DFT results

1. GaZnNa₂H₂ in #99: r2SCAN meta-GGA average volume per atom 17.9 Å^3/atom
2. NaRhO2 in P63/mmc: r2SCAN meta-GGA average volume per atom 10.9 Å^3/atom [experiment: NaRhO2 (R-3m): volume = 10.75 Å³/atom (diffraction)]
3. SnNaTe₂ in #166: isotropic Eliashberg theory in PBEsol isotropic Eliashberg Tc 0.6 K
4. Pd₃Cs₂Se₄ in #69: r2SCAN+rVV10 ΔHf -0.86 eV atom⁻¹
5. AuAsTe in Pca21: HSE06 with spin-orbit coupling HSE06 spin splitting at the conduction band minimum 73 meV
6. CeCl₂F₆ in #121: r2SCAN+rVV10 magnetization M 0.00 μB/atom
7. ZrS₃C₂N₂ in #12: r2SCAN, of the electrons alone, at long wavelengths birefringence 0.331, refractive index (RI) 2.177
8. Mg₂SbI in #166: r2SCAN+rVV10 (remark: or more) hole effective mass in the heaviest direction 50 m₀
9. α-stannous sulfide in #62: r2SCAN, of the electrons alone, at long wavelengths birefringence 0.279, refractive index (RI) 3.530 [experiment: SnS (Pnma): refractive index = 3.6 (single crystal, doped, infrared reflectivity)]
10. CsBOF₂ in #36: r2SCAN meta-GGA ΔHf -2.95 eV atom⁻¹
11. NiReZr₂ in #225: r2SCAN meta-GGA maximum on-site magnetic moment 0.57 Bohr magnetons, volume magnetization μ0M 0.00 T, magnitude of the spin polarization at the Fermi level 0.0 %, ferromagnetic stabilization energy relative to the lowest competing magnetic order -29.2 meV per magnetic atom
12. TcScB₄ in #65: r2SCAN meta-GGA magnetization M 0.00 μB/atom
13. AlBeTaSi in #119: r2SCAN meta-GGA average volume per atom 13.4 Å^3/atom
14. PdK₂Br₂F₂ in #8: r2SCAN meta-GGA density 3.64 g/cm^3, energy above the convex hull of competing phases 19 meV atom⁻¹, cohesive energy 3.31 eV atom⁻¹
15. HgCaSr in #62: HSE06 hybrid DFT calculated E_gap 0.00 eV
16. Ca2Cu2Ga in Immm: r2SCAN meta-GGA r2SCAN square-wire resistivity ρ (w = 8 nm, T = 300 K) 17.0 micro-ohm cm